Nb4CuSi (P4/mcc) was studied in DFT-PBEsol, where its modulus of elasticity in shear equals 92 GPa and its Young's modulus of elasticity equals 240 GPa.
Within DFT-r2SCAN, a (105) slab of Zr4Cu3 (I4/mmm) is found to have a surface energy of 1.85 J/m2.
Nb36OsSi23 (Pmm2) was studied in DFT-r2SCAN, where its magnetization M equals 0.00 μB/atom.
ordered MgSe0.5S0.5 (P-4m2) was studied in a hybrid's calculation of manganese's light (HSE06 ΔSCF on r2SCAN+U's structure, scaled to measurement), where its photon energy of Mn(II) emission equals 2.2 eV.
Within G₀W₀@r2SCAN, ordered Ba0.5Sr0.5O (R-3m) (start: r²SCAN) is found to have a lowest direct Eg^QP (G0W0 from r2SCAN) of 4.63 eV and an Eg,dir − Eg (G0W0 on r2SCAN) of 0.00 eV.
Hg27AsS26 (F-43m) was studied in HSEsol, where its V/N equals 25.1 Å3/atom.
ZrNi2ZnAl4 (I4/mmm) was studied in DFT-r2SCAN, where its V/N equals 14.4 Å3/atom.
HfSnO3 (R-3) was studied in r2SCAN+rVV10, where its modulus of elasticity in shear equals 25 GPa and its Young's modulus of elasticity equals 63 GPa.
MgHf15Si16 (Cm) was studied in DFT-r2SCAN, where its magnetization M equals 0.00 μB/atom.
CsAlS3 (P21/c) was studied in r2SCAN+rVV10, where its equilibrium crystal shape (ECS) elongation equals 3, its flatness of the Wulff polyhedron equals 1.07, its largest {hkl} Wulff area fraction equals 49 %, its weighted surface energy of the Wulff shape equals 0.27 J/m2, its energy of formation for a particle 5 nanometres in size equals -1.157 eV atom⁻¹ and its Wulff crystal sphericity equals 0.80.
SrSn2O3 (Pnma) was studied in DFT-r2SCAN, where its formation energy per atom equals -1.90 eV atom⁻¹.
Within DFT-r2SCAN, MnNi3Ga (Immm) is found to have a V/N of 11.6 Å3/atom.
Within DFT-r2SCAN, orthorhombic ZnTa2O6 is found to have a formation energy per atom of -2.79 eV atom⁻¹.
Within DFT-r2SCAN, AlZr6N4 (P63/mmc) is found to have a formation energy per atom of -1.51 eV atom⁻¹.
A (301) slab of La2BeGa2O7 (P-421m) was studied in DFT-r2SCAN (remark: perhaps lowered by a distortion), where its surface energy equals 1.25 J/m2.
Ho4Se3 (R-3m) was studied in r2SCAN+rVV10 (remark: 4f moments left out), where its magnetization M equals 0.00 μB/atom.
K2V3O8 (P4bm) was studied in DFT-HSE06, where its calculated Eg^dir equals 2.88 eV. As measured, K2V3O8 (P4bm) has an optical gap of 0.5 eV (in the basal plane, ab-plane reflectance with Kramers-Kronig analysis).
Within DFT-r2SCAN, CrGa2 (P4/mmm) is found to have a magnetization M of 0.00 μB/atom.
ZnV2O6 (Pbcn) was studied in r2SCAN+U, where its calculated VBM–CBM gap equals 2.48 eV. When ZnV2O6 (C2/m) is measured, the band gap is 2.09 eV (powder, diffuse reflectance).
Fe in an interstitial position in Zr6O2N (Pnnm) was studied in DFT-r2SCAN, where its single-atom iron binding energy in the host equals -2.49 eV, its volume change on inserting one Fe atom equals 13.6 Å3 and its change in total magnetization of the cell upon insertion of one Fe atom equals 0.00 μ_B.
Within DFT-r2SCAN, YPtGa (Pnma) is found to have a V/N of 19.4 Å3/atom.
A (100) slab of NbFeAl (Amm2) was studied in DFT-r2SCAN, where its surface energy equals 2.17 J/m2.
Sc5SiSe4 (I4/m) was studied in r2SCAN+rVV10 (remark: 84% if the elements aren't told apart), where its largest {hkl} Wulff area fraction equals 49 %.
Within r2SCAN+rVV10, Cs4TlBi3 (P21/c) is found to have an incompressibility of 14 GPa.
Within r2SCAN+D4, the (0001) surface of 1T-NiTe2 (P-3m1) (no spin) is found to have a surface energy of 0.29 J/m2.
Ti2SnO6 (P42/mnm) was studied in DFT-r2SCAN, where its EST(h⁺) equals 0.19 eV, its hole polaron level above the VBM equals 1.19 eV and its depth of the self-trapped hole level on O equals 1.19 eV.
Within DFT-PBEsol, Ni6Zn2B (Fm-3m) is found to have a calculated VBM–CBM gap of 0.00 eV.
KRh4Ge6 (I-42m) was studied in DFT-r2SCAN, where its magnetization M equals 0.00 μB/atom.
LaThCo4 (F-43m) was studied in DFT-PBEsol, where its formation energy per atom equals -0.15 eV atom⁻¹.
Within DFT-r2SCAN, Sr2BiV3O11 (P-1) is found to have a V/N of 14.4 Å3/atom.
TiTa3Nb2 (Cmmm) was studied in DFT-r2SCAN, where its incompressibility equals 169 GPa.
Within DFT-r2SCAN, K3BaPt8 (R3m) is found to have a magnetization M of 0.00 μB/atom.